Computed values

## ZrMgLiNaSe4 (P2/m)
AK13 results
calculated smallest direct gap: 1.192 eV

## Mo3S5Se (R3), on the lattice of Sn3S5Se
evGW0@r2SCAN results
calculated smallest direct gap: 1.242 eV

## calcium copper telluride (CaCu2Te2) (P-3m1)
LDA+U results
calculated smallest direct gap: 1.319 eV

## SnMg2SiN4 (I-4), -4.5% biaxial strain in the (001) plane, other dimensions held
GW (G0W0 from r2SCAN) results
calculated smallest direct gap: 4.597 eV

## sodium niobium oxide (NaNbO3) (P4mm)
DD-RSH-CAM results
calculated smallest direct gap: 5.074 eV
measured: NaNbO3 (Pbcm): smallest direct gap = 4.45 eV (295 K, spectroscopic ellipsometry)

## Mg2HgZnS4 (P3m1)
HSE06 results
calculated smallest direct gap: 2.158 eV
hole mass (harmonic mean over directions): 0.504 m_e

## C2H4P4 (Cc)
vdW-DF3-opt1 results
calculated smallest direct gap: 2.362 eV

## N (C2221), at 1.5 GPa
HSE06+D3 results
calculated smallest direct gap: 9.463 eV
median energy of the optical transitions: 13.81 eV
measured: N2 (Pa-3): optical gap = 8.5 eV (film, 6 K, VUV absorption)

## Li3PO4 (I-42m)
OFR2 results
calculated smallest direct gap: 6.747 eV
measured: Li3PO4 (γ, Pnma): band gap = 8.0 eV (single crystal)

## SiO2 (P6322)
RS-DDH results
calculated smallest direct gap: 9.998 eV
measured: SiO2 (P42/mnm): optical gap = 8.75 eV (single crystal, 290 K, optical absorption threshold)

## sodium vanadium telluride (Na3VTe4) (R3m), at 6 GPa
HSE06 results
calculated smallest direct gap: 0.516 eV

## CO2 (Pbcn)
SG4 results
calculated smallest direct gap: 6.834 eV

## ZrCdAg2SSe3 (Amm2)
HSE06 results
calculated smallest direct gap: 1.950 eV

## TiHfS3Se (Pm)
HSE12 results
calculated smallest direct gap: 1.182 eV

## SnPb4STe4 (I4/mmm)
PBEsol results
calculated smallest direct gap: 0.209 eV

## Sn4Se3SC4N4F4 (Pm), -0.75% biaxial strain in the (001) plane
B3PW91 results
calculated smallest direct gap: 4.023 eV